At the PBE level, Sc2Al3BN6 [No. 8] shows a lattice constant a of 11.12 Å, a b-axis length of 3.196 Å, a lattice parameter c of 7.389 Å, a calculated density of 3.388 g/cm³, a mean NN distance of 1.829 Å and a β (conventional cell) of 97.25 deg.
According to PBEsol, VMnAl2B2 [No. 38] (-1% isotropic strain within the (001) plane) has a lattice constant a of 2.928 Å, a b-axis length of 2.995 Å, a lattice parameter c of 13.94 Å, a calculated density of 4.932 g/cm³, a mean NN distance of 2.043 Å and a min. B–1NN distance of 1.719 Å.
According to PBE, HfNi12Ga3 [No. 123] has a lattice constant a of 3.633 Å and a lattice parameter c of 14.28 Å.
At the r2SCAN level, Ti2PtPdSi2 [No. 31] (+2.4% uniaxial deformation along [001]) shows a lattice constant a of 3.750 Å, a b-axis length of 6.317 Å, a lattice parameter c of 7.543 Å, a calculated density of 8.428 g/cm³, a mean NN distance of 2.495 Å and a min. Ti–1NN distance of 2.632 Å.
Experiment gives unstrained Sb2S3 (stibnite, Pnma) a density of 4.6276 g/cm³ (298 K, X-ray diffraction). According to PBE+D3(BJ), Sb2S3 [R-3m] (-0.75% biaxial strain in the (0001) plane) has a lattice constant a of 3.850 Å, a lattice parameter c of 27.37 Å, a calculated density of 4.816 g/cm³, a mean NN distance of 2.699 Å, a min. Sb–1NN distance of 2.657 Å and a longest Sb–neighbour distance in the first coordination sphere of 2.863 Å.
At the PBEsol level, Mn2Te3 [R-3c] (+0.8% biaxial strain in the (0001) plane) shows a lattice constant a of 6.712 Å, a calculated density of 7.349 g/cm³, a mean NN distance of 2.643 Å, a min. Te–1NN distance of 2.643 Å and a strain perpendicular to the (0001) plane of -0.517 %.
According to PBE, ordered Si0.5Ge0.125Sn0.375 [No. 8] has a lattice constant a of 8.418 Å, a b-axis length of 8.347 Å, a lattice parameter c of 5.971 Å, a calculated density of 4.283 g/cm³, a mean NN distance of 2.506 Å and a β (conventional cell) of 90.20 deg.
As measured, unstrained BaTiO3 (P4mm) has a density of 6 g/cm³ (300 K). As measured, unstrained BaTiO3 (tetragonal perovskite (E2_1), P4mm) has a = 4, c = 4.03 Å. According to PBE, tetragonal BaTiO3 [P4mm] (+1% biaxial strain in the (110) plane) has a lattice constant a of 4.007 Å, a lattice parameter c of 4.270 Å, a calculated density of 5.649 g/cm³, a mean NN distance of 2.094 Å, a min. Ba–1NN distance of 2.824 Å and a longest Ba–neighbour distance in the first coordination sphere of 3.032 Å.
At the PBE level, ZnCdBi4O12 [No. 6] shows a lattice constant a of 5.527 Å, a b-axis length of 8.065 Å, a lattice parameter c of 5.851 Å, a calculated density of 7.676 g/cm³, a mean NN distance of 2.133 Å and a β (conventional cell) of 90.45 deg.
In the lab, AuSn2 (oP24, Pbca) shows a = 6.86 Å (on the paper's own axes). In the lab, unstrained AuSn2 (ε, orthorhombic, Pbca) shows a density of 10.07 g/cm³. According to PBE, ε-AuSn2 (-0.75% isotropic strain within the (001) plane) has a lattice constant a of 6.998 Å, a b-axis length of 7.107 Å, a lattice parameter c of 12.22 Å, a calculated density of 9.491 g/cm³, a mean NN distance of 2.780 Å and a min. Au–1NN distance of 2.777 Å.
According to PBEsol, a freestanding sheet of MgSn5O6 has a lattice constant a of 3.711 Å, a b-axis length of 11.67 Å, a mean NN distance of 2.133 Å and a geometric thickness (center to center of the outermost atoms) of 2.513 Å.
At the PBEsol level, W3Mo2Si10 [Fmmm] (+1.5% uniaxial strain along [100]) shows a lattice constant a of 4.593 Å, a b-axis length of 7.802 Å, a lattice parameter c of 22.59 Å, a calculated density of 8.404 g/cm³, a mean NN distance of 2.583 Å and a min. Mo–1NN distance of 2.591 Å.
At the LDA level, ordered Sb2S1.5Te1.5 [No. 71] (at 8 GPa) shows a lattice constant a of 3.527 Å, a b-axis length of 5.730 Å, a lattice parameter c of 22.64 Å, a calculated density of 7.011 g/cm³, a mean NN distance of 2.759 Å and a min. Sb–1NN distance of 2.690 Å.
At the PBE+U level, LiCu3V2F12 [No. 65] shows a lattice constant a of 6.617 Å, a b-axis length of 7.268 Å and a lattice parameter c of 9.350 Å.
According to PBE, RuCo2NiSi8 [No. 160] has a lattice constant a of 3.808 Å, a lattice parameter c of 38.67 Å, a calculated density of 5.153 g/cm³, a mean NN distance of 2.317 Å, a min. Ru–1NN distance of 2.404 Å and a longest Ru–neighbour distance in the first coordination sphere of 2.566 Å.
When unstrained SrHfO3 (orthorhombic perovskite, Pnma) is measured, the density is 7.6 g/cm³. According to r2SCAN, SrHfO3 [P4/mbm] (+0.75% uniaxial strain along [110]) has a lattice constant a of 5.758 Å, a lattice parameter c of 4.130 Å, a calculated density of 7.619 g/cm³, a mean NN distance of 2.183 Å, a min. Sr–1NN distance of 2.642 Å and a longest Sr–neighbour distance in the first coordination sphere of 2.879 Å.
According to PBEsol, Sc2GaAlO6 [No. 8] has a lattice constant a of 11.76 Å, a b-axis length of 3.054 Å, a lattice parameter c of 6.362 Å, a calculated density of 4.291 g/cm³, a mean NN distance of 1.923 Å and a β (conventional cell) of 106.9 deg.
At the PBE+U level, Cs2AgFeF6 [No. 164] shows a lattice constant a of 6.435 Å and a lattice parameter c of 15.84 Å.
According to PBE, MoSn3S8 [R-3m] has a lattice constant a of 7.500 Å, a lattice parameter c of 17.77 Å, a calculated density of 4.078 g/cm³, a mean NN distance of 2.511 Å, a min. Sn–1NN distance of 2.617 Å and a longest Sn–neighbour distance in the first coordination sphere of 2.629 Å.
According to PBEsol, a freestanding sheet of Hf2Zr2Se4Te3S (uniaxially strained by +1% along a shortest lattice vector) has a lattice constant a of 7.586 Å, a b-axis length of 13.00 Å, a mean NN distance of 2.663 Å, a geometric thickness (center to center of the outermost atoms) of 3.425 Å, a min. Hf–1NN distance of 2.514 Å and a longest Hf–neighbour distance in the first coordination sphere of 2.900 Å.
In experiments on unstrained MgCr2O4 (Fd-3m), the density is 4.43 g/cm³. In experiments on unstrained MgCr2O4 (spinel, Fd-3m), a = 8.334 Å. At the PBEsol level, MgCr2O4 [No. 227] (-2.4% uniaxial deformation along [111]) (remark: not the ground state) shows a lattice constant a of 8.303 Å, a calculated density of 4.466 g/cm³, a mean NN distance of 1.969 Å, a min. Mg–1NN distance of 1.951 Å, a longest Mg–neighbour distance in the first coordination sphere of 1.972 Å and a mean ε_trans of 0.697 %.
According to PBEsol, CaZrC4 [No. 2] has a lattice constant a of 3.515 Å, a b-axis length of 3.902 Å, a lattice parameter c of 6.422 Å, a calculated density of 3.910 g/cm³, a mean NN distance of 1.661 Å and a min. Zr–1NN distance of 2.268 Å.
According to PBE, FePtPdNi [No. 47] (+1% uniaxial deformation along [001]) has a lattice constant a of 3.668 Å, a b-axis length of 3.835 Å, a lattice parameter c of 3.904 Å, a calculated density of 12.58 g/cm³, a mean NN distance of 2.653 Å and a min. Pd–1NN distance of 2.653 Å.
At the PBEsol level, CoNiSi4 [No. 129] shows a lattice constant a of 3.773 Å, a lattice parameter c of 10.74 Å, a calculated density of 4.993 g/cm³, a mean NN distance of 2.297 Å, a min. Ni–1NN distance of 2.307 Å and a longest Ni–neighbour distance in the first coordination sphere of 2.349 Å.
According to PBEsol, In4GaP3Sb2 [No. 8] has a lattice constant a of 22.34 Å, a b-axis length of 4.259 Å, a lattice parameter c of 6.007 Å, a calculated density of 5.220 g/cm³, a mean NN distance of 2.535 Å and a β (conventional cell) of 105.5 deg.
At the PBEsol level, W2MoGe2Si4 [Cm] (-4.5% uniaxial strain along [010]) shows a lattice constant a of 8.635 Å, a b-axis length of 3.086 Å, a lattice parameter c of 9.859 Å, a calculated density of 9.855 g/cm³, a mean NN distance of 2.583 Å and a min. Ge–1NN distance of 2.623 Å.
At the PBEsol level, Pb5SnS4Se2 [No. 1] (+0.5% isotropic strain within the (001) plane) shows a lattice constant a of 4.222 Å, a b-axis length of 8.446 Å, a lattice parameter c of 9.395 Å, a calculated density of 7.535 g/cm³, a mean NN distance of 2.916 Å and a strain perpendicular to the (001) plane of -0.078 %.
At the PBE level, Fe6AlAsN2 [I-42m] shows a lattice constant a of 5.198 Å, a lattice parameter c of 7.771 Å, a calculated density of 7.355 g/cm³ and a mean NN distance of 2.003 Å.
According to LDA, ScInAlN3 [No. 156] (-3% uniaxial deformation along [1-100]) has a lattice constant a of 3.037 Å, a lattice parameter c of 7.594 Å, a calculated density of 6.141 g/cm³, a mean NN distance of 2.105 Å, a min. N–1NN distance of 2.029 Å and a longest N–neighbour distance in the first coordination sphere of 2.295 Å.
Measurements on unstrained MoN (hexagonal) find a density of 9.2 g/cm³ (298 K). At the PBEsol level, MoN [No. 194] (+0.8% isotropic strain within the (0001) plane) shows a lattice constant a of 2.855 Å, a lattice parameter c of 11.25 Å, a calculated density of 9.200 g/cm³, a mean NN distance of 2.152 Å, a min. N–1NN distance of 2.138 Å and a longest N–neighbour distance in the first coordination sphere of 2.195 Å.
Measurements on SrCoO3 (Pm-3m) find a = 3.829 Å (cubic perovskite) and a density of 5.605 g/cm³ (perovskite, from unit-cell volume). According to PBEsol, cubic perovskite SrCoO3 [Pm-3m] has a lattice constant a of 3.781 Å, a calculated density of 5.977 g/cm³, a mean NN distance of 2.047 Å, a min. Sr–1NN distance of 2.674 Å and a longest Sr–neighbour distance in the first coordination sphere of 2.674 Å.
At the PBEsol level, Pd2Ni2GeSi3 [No. 6] (+1% isotropic strain within the (001) plane) shows a lattice constant a of 5.458 Å, a b-axis length of 3.462 Å, a lattice parameter c of 5.814 Å, a calculated density of 7.364 g/cm³, a mean NN distance of 2.354 Å and a min. Ni–1NN distance of 2.356 Å.